Calculated properties

Within rVV10, trigonal Se (+2% uniaxial strain along [0001]) (remark: without LO-TO splitting) is found to have a top optical phonon of 187 cm⁻¹. Experiment gives unstrained Se (trigonal, P3121) a highest zone-centre phonon of 29.5 meV (A1 mode, Raman). Within PBEsol+D3(BJ), SiC (Cmmm) (remark: doubtful: the k-mesh, or the interpolation on it, may be too coarse; without LO-TO splitting) is found to have a top optical phonon of 1451 cm⁻¹. In experiments on SiC (3-layer polytype, F-43m), the highest zone-centre phonon is 795 cm⁻¹ (Raman).